SCAN+rVV10 gives zinc blende cadmium selenide (F-43m) a volume per atom of 28.4 Å^3/atom. As measured, CdSe (P63mc) has a volume of 28.05 Å³/atom (diffraction). HSE06+D3(BJ) gives Bi3SbSe2Te4 (R3m) ([1-100] axis strained uniaxially by +1.5%) a volume per atom of 30.2 Å^3/atom. DFT-PBEsol predicts that Cs2MgI2Cl2 (I4/mmm) has a volume per atom of 35.8 Å^3/atom. DFT-HSE06 gives Ba4Zn3CdSn4 (Imm2) a volume per atom of 32.7 Å^3/atom. r2SCAN+SOC gives TaW2MoP4 (P-6m2) a volume per atom of 14.8 Å^3/atom. PET-OMat-S (machine-learned potential) predicts that MgHgZn2S4 (R3m) has a volume per atom of 22.5 Å^3/atom. DFT-PBEsol predicts that ZrIr2Zn (P4/mmm) has a volume per atom of 15.2 Å^3/atom. PBEsol+D3(BJ) predicts that Sr2AuO4 (I4/mmm) has a volume per atom of 14.3 Å^3/atom.